DFT results

| formula | space group | system | method | remark | result | experiment |
|---|---|---|---|---|---|---|
| La-Cd-Sn compound La₅Cd₂Sn | #140 | biaxially strained by -2.4% in the (001) plane | DFT (PBEsol) | - | density of states within about 0.4 eV of the Fermi energy 1.318 states/eV per atom; E_strained − E_unstrained 7.117 meV/atom; average in-plane normal stress (+ tensile, − compressive) -1.557 GPa | - |
| V-Co compound V₃Co₇ | #12 | biaxially strained by -0.5% in the (100) plane | DFT (r2SCAN) | - | lattice parameter along the a axis 12.79 Å; unit cell dimension b 3.480 Å; c lattice constant 4.916 Å; volumetric mass density 8.802 g/cm^3; nearest-neighbor distance averaged over all atoms 2.415 Å; shortest V–neighbor distance in the first coordination shell 2.399 Å | - |
| RbKZnTe (rubidium potassium zinc telluride) | #216 | - | DFT (r2SCAN) | - | Voigt–Reuss–Hill shear modulus 8.69 GPa; modulus of elasticity (Hill average) 21.89 GPa; single-crystal elastic constant C11 23.15 GPa; single-crystal elastic constant C12 11.26 GPa; single-crystal elastic constant C44 11.20 GPa | - |
| C₄H₅BrClN₃ | #2 | - | HSE06+D3 | - | lattice parameter along the a axis 5.905 Å; unit cell dimension b 7.340 Å; c lattice constant 8.436 Å; volumetric mass density 2.031 g/cm^3; nearest-neighbor distance averaged over all atoms 1.236 Å | - |
| ordered Cs₀.₅Rb₁.₅PdH₄ | #81 | at 1 GPa | SCAN | - | cell volume per atom 20.3 Å^3/atom | - |
| Mn₃PtN (manganese platinum nitride) | #115 | - | HSE12 | - | maximum atom-resolved spin moment 3.613 Bohr magnetons | - |
| AsTe₂ | #12 | uniaxial strain ε = -2% along [100] | rev-vdW-DF2 | - | maximum distance from Te to its first-shell neighbors 2.961 Å; avg. transverse strain ε_T 0.956 % | - |
| Zr-Ru-Fe-Pb compound ZrRuFePb | #216 | - | vdW-DF-C09 | - | minimum optical phonon frequency ω_min at the Γ point (imaginary modes negative) 168.9 cm⁻¹ | - |
| Ti2NbVSi4 | Pmmm | - | DFT (PBEsol) | - | cell volume per atom 14.1 Å^3/atom | - |
| Ti-Ta-Al compound TiTa₂Al₂ | #127 | - | DFT (PBEsol) | without LO-TO splitting | highest optical phonon frequency at Γ 476 cm⁻¹ | - |
| Hf-Au-Cu-Zn compound Hf₃AuCu₂Zn₃ | #189 | - | MACE-MPA-0 (machine-learned potential) | doubtful: it relaxed to a cell whose proportions differ from the given one's by over 8% | minimum optical phonon frequency ω_min at the Γ point (imaginary modes negative) 70.67 cm⁻¹ | - |
| PCl₅ | #14 | - | rVV10 | - | effective mass of electrons 0.92 m0 | - |
| Hg₂PbSSe₂ | #36 | - | PET-MAD-S 1.6 (machine-learned potential) | - | heat of formation -0.31 eV/atom | - |
| ordered Ba₀.₅Ca₀.₅AgAs | #164 | uniaxial strain ε = +1.5% along [112̄0] | BEEF-vdW | - | E_strained − E_unstrained 1.353 meV/atom; uniaxial stress σ (positive in tension) 1.146 GPa | - |
| ordered ZnSiSb₀.₅P₀.₅As | #5 | - | DFT (PBEsol) | - | cell volume per atom 21.9 Å^3/atom | - |
| Hf3Mn2Co2 | C2/m | - | DFT (PBEsol) | - | volumetric mass density 11.42 g/cm^3; nearest-neighbor distance averaged over all atoms 2.495 Å; lattice parameter along the a axis 10.98 Å; unit cell dimension b 2.992 Å; c lattice constant 7.324 Å; conventional unit cell angle β 112.6 deg | - |
| ordered Sr₀.₅Ca₀.₅PdAl₂Si | #5 | biaxially strained by -2.4% in the (100) plane | r²SCAN+rVV10+SOC | - | density of states within about 0.2 eV of the Fermi energy 0.260 states/eV per atom | - |
| cubic ZnO₂ | - | uniaxial strain ε = +1% along [110] | DD-PBE0 | - | theoretical electronic band gap 4.96 eV | ZnO2 (Pa-3): band gap 4.6 eV (nanostructure, optical absorption) |
| Ga₅SiTe₄ | #87 | - | DFT (r2SCAN) | - | theoretical electronic band gap 0.00 eV | - |
| Zr-Ir-Rh-Co compound Zr₄IrRhCo₂ | #38 | - | HISS | - | density of states within about 0.2 eV of the Fermi energy 0.302 states/eV per atom | - |
| TiFeO₃ (titanium iron oxide) | #221 | - | PBEsol+U | - | density of states within about 0.2 eV of the Fermi energy 1.062 states/eV per atom; electron spin polarization in an energy window around E_F 3.07 %; maximum atom-resolved spin moment 3.752 Bohr magnetons | TiFeO3 (ilmenite, R-3): ordered moment 4 μB (for Fe) |
| RbSc5Te8 | C2/m | -1% uniaxial strain along [100] | DFT (r2SCAN) | - | E_strained − E_unstrained 0.507 meV/atom; uniaxial stress σ (positive in tension) -0.468 GPa | - |
| LiIrS₂ (lithium iridium sulfide) | #164 | - | hybrid DFT (HSE06) | - | bulk modulus 83 GPa | - |
| Si₂CN₄ | #41 | - | r²SCAN+rVV10 | doubtful | hole effective mass m_h* harmonically averaged over directions 2.137 m0 | - |
| Ni-Zn-Ga compound Ni₃Zn₃Ga₂ | #47 | - | DFT (r2SCAN) | - | density of states within about 0.2 eV of the Fermi energy 0.438 states/eV per atom | - |
| SnGe₂C₃Si₂ | #1 | biaxially strained by +1.2% in the (001) plane | PET-OMat-S (machine-learned potential) | - | cell volume per atom 14.8 Å^3/atom | - |
| Ru-Mn compound Ru₅Mn₃ | #139 | - | DFT (PBEsol) | not the ground state | heat of formation 0.08 eV/atom | - |
| monoclinic Cu₂SiS₃ | - | - | hybrid DFT (HSE06) | - | shortest S–neighbor distance in the first coordination shell 2.089 Å; maximum distance from S to its first-shell neighbors 2.386 Å | - |
| YSc6InN8 | C2/m | - | SevenNet-0 (machine-learned potential) | - | Voigt–Reuss–Hill shear modulus 100.8 GPa; modulus of elasticity (Hill average) 257.7 GPa; polycrystalline Poisson's ratio ν (Hill average) 0.279; polycrystalline longitudinal sound velocity 8.097 km s⁻¹; transverse elastic wave velocity in the polycrystal 4.483 km s⁻¹; θ_D from elastic constants 647.3 K | - |
| pyrite-type SiP2 | Pa-3 | - | HSEsol | - | theoretical electronic band gap 0.00 eV | SiP2 (phase not stated): band gap 2.0 eV |
| Hf6PtSn | P3 | - | DFT (PBEsol) | - | density of states within about 0.4 eV of the Fermi energy 0.825 states/eV per atom; configurational energy (Pm3̄ ordering taken as zero) -31.32 meV/atom | - |
| MnRh4CuGa2 | P4/mmm | - | PET-OMat-S (machine-learned potential) | - | Voigt–Reuss–Hill shear modulus 75.75 GPa; modulus of elasticity (Hill average) 200.3 GPa; single-crystal elastic constant C11 312.3 GPa; single-crystal elastic constant C12 92.93 GPa; single-crystal elastic constant C13 157.8 GPa; single-crystal elastic constant C33 247.7 GPa | - |